Lattice constant c: calculated and measured

CaBe2P2 (P-3m1). Calculations give 6.613 Å with r2SCAN meta-GGA, 6.547 Å with DFT (PBEsol) and 6.607 Å with HSE06 hybrid DFT. Experiment gives 6.641 Å (Guinier X-ray powder diffraction).

Mo2FeB2 (P4/mbm). Calculations give 3.137 Å with DFT (PBEsol) and 3.14 Å with r2SCAN meta-GGA. In the lab it is 3.142 Å (powder), 3.148 Å (Si2U3 type) and 3.146 Å (powder XRD).

TiCr2AlC2 (P63/mmc). Calculations give 17.68 Å with DFT (PBEsol) and 17.78 Å with r2SCAN meta-GGA. In the lab it is 17.867 Å (295 K, powder X-ray diffraction).

MgS2C2O6F6 (R-3). Calculations give 30.7 Å with HSE06+D3. Experiment gives 31.033 Å (synchrotron X-ray powder diffraction).

18H-SiC (P3m1). Calculations give 45.36 Å with DFT (PBEsol). In the lab it is 47.85 Å (19H) and 47.75 Å (α, 19-layer).

SiI3 (R-3). Calculations give 23.15 Å with HSE06+D3. In the lab it is 22.213 Å (173 K, diffraction).

γ-TiCu. Calculations give 5.84 Å with DFT (PBEsol), 5.924 Å with DFT (PBE) and 5.866 Å with r2SCAN meta-GGA. Experiment gives 5.921 Å (θ-CuTi), 5.91 Å (γ, tetragonal, X-ray powder diffraction), 5.919 Å (γ, B11) and 5.9 Å (γ, B11).

ThFe2Si2 (I4/mmm). Calculations give 9.565 Å with r2SCAN meta-GGA and 9.514 Å with DFT (PBEsol). Experiment gives 9.82 Å (diffraction).

Eu2MgSi2O7 (P-421m). Calculations give 5.102 Å with DFT (PBEsol) and 5.234 Å with PBE+U. In the lab it is 5.171 Å (295 K, powder XRD).

Rh2CoSn (I4/mmm). Calculations give 7.137 Å with DFT (PBEsol). In the lab it is 6.9 Å and 6.906 Å (tetragonal, 293 K).

Ga7Te10 (R32). Calculations give 18.04 Å with HSE06 hybrid DFT, 18.03 Å with r2SCAN meta-GGA, 18.16 Å with DFT (PBE) and 17.77 Å with DFT (PBEsol). Experiment gives 17.855 Å (diffraction).

α-GaPO4 (P3121). Calculations give 11.11 Å with DFT (PBEsol), 10.96 Å with DFT-LDA, 11.08 Å with r2SCAN meta-GGA and 11.26 Å with DFT (PBE). Experiment gives 11.033 Å (α-quartz structure, 173 K, diffraction), 11.05 Å (trigonal) and 11.032 Å (173 K, diffraction).